Computed values

Q: What does GGA-PBEsol give for Ru2Ir3Co (space group #38) (under uniaxial strain of -2% in the [100] direction)?
A: The magnetic moment per atom is 0.13 μB per atom.

Task: estimate the GGA-PBEsol result for KLiCrO4 (space group #82) ((001) in-plane biaxial strain of +1%).
Answer: mean atomic volume 17.5 A^3/atom
Experiment gives unstrained KLiCrO4 (Pna21) a volume of 15.01 Å³/atom (diffraction).

Q: What does SevenNet-l3i5 (machine-learned potential) give for TiNiGe half-Heusler (under uniaxial strain of +2.4% in the [111] direction)?
A: The mean atomic volume is 14.9 A^3/atom.

Q: What does r2SCAN+D3(BJ) give for C9H5F3MoO3 (space group #1)?
A: The mean atomic volume is 11.7 A^3/atom.
In experiments on it, the volume is 12.06 Å³/atom (123 K, diffraction).

Q: What does r²SCAN give for PbHg4S5 (space group I4/mmm) (at 2 GPa)?
A: The mean atomic volume is 21.6 A^3/atom.

Q: What does rMS-RPBEl give for W5Se8Te2 (space group #156)?
A: The density of states within about 0.4 eV of the Fermi energy is 0.417 states/eV per atom.

Task: estimate the HISS+SOC result for fluorite-type PtSn2 ((111) in-plane biaxial strain of +1.5%).
Answer: density of states within about 0.2 eV of the Fermi energy 0.279 states/eV per atom, mean magnitude of the group velocity on the Fermi surface 9.394 10⁵ m/s, E_strained − E_unstrained 5.144 meV/atom and average in-plane stress (tensile positive) 2.424 GPa

Q: What does r²SCAN give for Zr3O (space group P-31c)?
A: The ρ is 6.671 g cm⁻³, the average distance from each atom to its closest neighbor is 2.298 Å, the lattice parameter a is 5.675 Å, the c-axis length is 10.34 Å and the average distance from the Zr site to its 2 nearest neighbors is 2.299 Å.

Q: What does r²SCAN give for InMnVBr6 (space group #149)?
A: The formation enthalpy is -1.21 eV per atom.

Q: What does HSE give for chalcopyrite CuAlS2 ((110) in-plane biaxial strain of +1%)?
A: The calculated smallest direct gap is 3.129 eV and the median energy of optical transitions is 7.799 eV.
As measured, unstrained CuAlS2 (chalcopyrite, I-42d) has a band gap of 3.49 eV (300 K, direct, electroreflectance).

Task: estimate the HSE06+D3(BJ) result for Ge5S4Se6 (space group #156).
Answer: calculated smallest direct gap 0.853 eV

Q: What does GGA-PBEsol give for Zr2CoIn8 (space group #123) (remark: without LO-TO splitting)?
A: The highest phonon wavenumber at q = 0 (without LO–TO splitting) is 212 cm^-1.

Q: What does rVV10 give for C4H12I4N2 (space group #2)?
A: The harmonic average of the effective mass of holes over crystal directions is 1.360 m0.

Task: estimate the LDA+SOC result for O (space group #136) (P = 4.5 GPa).
Answer: maximum local spin moment 0.797 Bohr magnetons and highest atom-resolved orbital moment m_L in absolute value 0.001 Bohr magnetons

Task: estimate the MACE-MPA-0 (machine-learned potential) result for Ta2Ir5RuGe4 (space group #139).
Answer: lowest optical phonon frequency at Γ (imaginary shown as negative) 26.36 cm^-1

Task: estimate the HSE result for Pb4HgS5 (space group #166).
Answer: calculated smallest direct gap 1.025 eV

Task: estimate the GGA-PBEsol result for Co7Pb (space group #139).
Answer: magnetic moment per atom 1.21 μB per atom

Task: estimate the HSE result for RbMgAuTe2 (space group #119).
Answer: formation enthalpy -0.86 eV per atom

Task: estimate the GGA-PBEsol result for Ga4Al3As7 (space group #1) (remark: without LO-TO splitting).
Answer: highest phonon wavenumber at q = 0 (without LO–TO splitting) 355 cm^-1

Task: estimate the GFN1-xTB (tight binding) result for Al6NP3As2 (space group #6).
Answer: lowest optical phonon frequency at Γ (imaginary shown as negative) 53.19 cm^-1

Q: What does LDA give for Ti2VNi3 (space group #166)?
A: The density of states within about 0.2 eV of the Fermi energy is 1.315 states/eV per atom.

Task: estimate the r²SCAN result for LaYScAlO6 (space group #146) (remark: doubtful: it includes the strain energy of another functional's geometry).
Answer: formation enthalpy -3.74 eV per atom

Q: What does LDA give for ZnSe (space group #136) (+1.5% biaxial strain parallel to (100), zero out-of-plane strain)?
A: The harmonic average of the effective mass of holes over crystal directions is 0.344 m0.
In experiments on unstrained ZnSe (phase not stated), the hole mass is 0.6 m_e (300 K, zincblende and wurtzite not distinguished).

Task: estimate the mBEEF result for Co3Cu (space group #187) (remark: doubtful: it includes the strain energy of another functional's geometry).
Answer: formation enthalpy 0.05 eV per atom